First-principles data

Compound; Symmetry; System; experimental value; Functional; Remark; Calculated minimum vertical band gap [eV]
Ga4Te2SeS; -; sheet, +2.4% biaxial strain in its plane; -; SCAN; -; 1.709
BN; Fmm2; -3% uniaxial strain along [001], other dimensions held; BN (hexagonal layered, P63/mmc): smallest direct gap = 6.36 eV (film, 300 K, photocurrent excitation spectroscopy); GW (G0W0 from PBEsol); -; 6.390
alpha-BeI2; -; -; -; BLYP+D3(BJ); -; 4.234
Cs2InAlCl6; Fm-3m; on the lattice of Cs2InAlBr6; -; HSE06@PBE; -; 4.508
ordered In0.25Ga0.75N; P3m1; -; In0.25Ga0.75N (alloy, P63mc): band gap = 2.55 eV (film, 105 nm, 295 K, optical transmission); PBE+D3; -; 0.642
TiPtP2F2; P3m1; at p = 1.5 GPa; -; TPSS; doubtful: the gap is so narrow that the bands may be crossed or inverted; 0.916
InGa3Al2N6; Cm; -2% biaxial strain parallel to (001); -; optB88-vdW; -; 1.737
tetragonal SrBi2Ta2O9; -; at p = 2 GPa; SrBi2Ta2O9 (Cmc21) at ambient pressure: band gap = 3.94 eV (photoconductivity); AM05; -; 2.547
Rb2TeCl3I3; R3m; -; -; PBE; -; 1.997
PbMg2SSe2; P-3m1; -; -; HSE06; -; 2.200
ordered Ga0.5Al0.5N; P4/mmm; -; -; PBE0@PBE; -; 4.166
Sc2TaVO8; I-4; -; -; r2SCAN; -; 2.878
HfZrTi2S8; Pm; -; -; PBE0+D3(BJ)-ATM; -; 1.992
B3P2N; -; isolated sheet; -; HSE06@PBE; -; 1.515
NaSnIBr2; P4/mmm; -; -; HSE06@PBE; -; 0.580
ordered SnS0.5Se1.5; P3m1; -; -; optB88-vdW; -; 0.918
BiSbS3; -; isolated sheet; -; HSE06@PBE; -; 1.686
Pb3SnO4; Pm; +2% (001) biaxial strain, out-of-plane dimension fixed; -; HSE06@PBE; -; 2.490
rutile MgF2; P42/mnm; at p = 10 GPa; MgF2 (P42/mnm) at ambient pressure: band gap = 12.2 eV; HSE06; -; 10.10
ordered PbZr0.5Ti0.5O3; Pmm2; starting from the Pm structure; -; PBEsol+U; -; 2.709
BiSbSeTe2; R3m; at p = 6 GPa; -; GW (G0W0 from PBE); doubtful: the gap is so narrow that the bands may be crossed or inverted; 0.103
ordered LiTa0.5Nb0.5O3; R3; +4.5% biaxial strain parallel to (0001); -; HSE06@PBE; -; 5.841
ordered Ge0.25Si0.75; C2/m; at p = 1 GPa; -; HSE06@PBE; -; 1.431
ordered Ba0.5Sr0.5TiO3; Cm; +4.5% (001) biaxial strain, out-of-plane dimension fixed; Ba0.5Sr0.5TiO3 (alloy, Pm-3m): smallest direct gap = 3.96 eV (film, optical transmittance); PW91; -; 2.799
LaLuSe3; C2/m; -; -; HSE06@PBE; -; 2.087
Ba2YInSe5; Cmc21; -0.5% biaxial strain parallel to (001); unstrained Ba2YInSe5 (Cmc21): band gap = 2.31 eV (powder, diffuse reflectance); HSE06@PBE; -; 2.029
LiNbO2S; Cc; -; -; HSE06@PBE; -; 2.033
tetragonal LiInO2; -; +2% axial strain along [001] at fixed cross-section; -; PBEsol; -; 2.472
wurtzite CdSe; -; -1% [0001] uniaxial strain; unstrained CdSe (P63mc): band gap = 1.7 eV (300 K); rev-vdW-DF2; -; 0.440
BaS2; I4/mmm; -; -; PBE0; -; 3.081
In2Ga3AlAs6; Cm; -; -; HSE06@PBE; -; 0.911
21R-SiC; R3m; +1.6% biaxial strain parallel to (10-10); unstrained SiC (3C, F-43m): smallest direct gap = 6.0 eV (298 K); PBEsol; -; 2.802